First-principles data

We ran DFT-LDA on Cu2LaMg in Fm-3m ((111) plane strained biaxially by +3.6%) and found that its V/N is 20 Å³ per atom. We ran r2SCAN meta-GGA on Ag5Al in P4/mmm and found that its V/N is 17 Å³ per atom. When NiY in Pm-3m is calculated with r2SCAN meta-GGA, the V/N is 19 Å³ per atom. In the lab, NiY (Pnma) shows a volume of 20.34 Å³/atom (diffraction). We ran HSE12s on GaGeLi in F-43m and found that its V/N is 18 Å³ per atom. Measurements on GaGeLi (P63mc) find a volume of 17.07 Å³/atom (diffraction). When HfSi4W2Zr in Pm is calculated with MACE-MPA-0 (machine-learned potential), the V/N is 16 Å³ per atom. We ran sX-LDA on Pb2P2Te5 in P-3m1 and found that its V/N is 28 Å³ per atom. When CSi3 in P3m1 is calculated with HSE06 hybrid DFT, the V/N is 15 Å³ per atom. When AlSr in R-3m is calculated with r²SCAN+D3(BJ), the V/N is 36 Å³ per atom. We ran HSE06 hybrid DFT on AgAlGeSSe3 in P1 and found that its V/N is 25 Å³ per atom. When RhAg in Pm-3m is calculated with optB88-vdW, the V/N is 16 Å³ per atom. We ran HISS on La3RuZn2 in P4/mmm (-0.8% biaxial strain in the (001) plane) and found that its V/N is 25 Å³ per atom. When TiSn3S3Se5 in P3m1 (-0.8% uniaxial strain along [1-100]) is calculated with PET-MAD-S 1.6+D3(BJ) (machine-learned potential), the V/N is 24 Å³ per atom.